Simulation summary

Within PBEsol, kesterite-type CZTSe (-0.75% (001) biaxial strain) is found to have a lattice constant a of 5.616 Å, a lattice constant c of 11.43 Å, a density of 5.779 g/cm³, a mean distance to the nearest neighbour of 2.414 Å, a shortest distance from Se to its first shell of neighbours of 2.379 Å and a longest distance from Se to its first shell of neighbours of 2.587 Å. As measured, unstrained Cu2ZnSnSe4 (I-4) has a = 5.69 Å (polycrystal, X-ray diffraction) and a density of 5.67 g/cm³.
Within PBE+D3(BJ), ordered VS0.5Se1.5 in No. 156 (-2% (0001) biaxial strain) is found to have a lattice constant a of 3.190 Å, a lattice constant c of 12.27 Å, a density of 5.694 g/cm³, a mean distance to the nearest neighbour of 2.420 Å, a shortest distance from V to its first shell of neighbours of 2.330 Å and a longest distance from V to its first shell of neighbours of 2.483 Å.
Ge2 Lu2 O5 in No. 164 (at a pressure of 8 GPa) was studied in PBE, where its lattice constant a equals 3.350 Å, its lattice constant c equals 12.18 Å, its density equals 8.069 g/cm³, its mean distance to the nearest neighbour equals 2.235 Å, its shortest distance from Ge to its first shell of neighbours equals 2.352 Å and its longest distance from Ge to its first shell of neighbours equals 2.377 Å.
Cd2ZnTe3 in Imm2 was studied in PBEsol, where its lattice constant a equals 4.478 Å, its lattice constant b equals 13.46 Å, its lattice constant c equals 6.367 Å, its density equals 5.823 g/cm³, its mean distance to the nearest neighbour equals 2.691 Å and its shortest distance from Zn to its first shell of neighbours equals 2.627 Å.
rutile hafnia (+2% (001) biaxial strain) was studied in PBE, where its lattice constant a equals 4.957 Å, its lattice constant c equals 3.188 Å, its density equals 8.926 g/cm³, its mean distance to the nearest neighbour equals 2.099 Å, its shortest distance from O to its first shell of neighbours equals 2.099 Å and its longest distance from O to its first shell of neighbours equals 2.139 Å. Experiment gives unstrained HfO2 (phase not stated) a density of 10.2 g/cm³.
Ca1 Mn1 Te2 in No. 12 (uniaxial [010] strain of -2.25%) was studied in PBE, where its lattice constant a equals 7.556 Å, its lattice constant b equals 4.210 Å, its lattice constant c equals 7.529 Å, its density equals 5.149 g/cm³, its mean distance to the nearest neighbour equals 2.971 Å and its shortest distance from Mn to its first shell of neighbours equals 2.908 Å.
Cu1 Hf1 Sb3 Ti1 in No. 25 was studied in PBEsol, where its lattice constant a equals 3.760 Å, its lattice constant b equals 3.847 Å, its lattice constant c equals 8.332 Å, its density equals 9.027 g/cm³ and its mean distance to the nearest neighbour equals 2.802 Å.
Within PBEsol, Co1 Fe4 in No. 69 (uniaxial [100] strain of -1.5%) is found to have a lattice constant a of 2.747 Å, a lattice constant b of 3.974 Å, a lattice constant c of 19.89 Å, a density of 8.635 g/cm³, a mean distance to the nearest neighbour of 2.412 Å and a shortest distance from Co to its first shell of neighbours of 2.410 Å.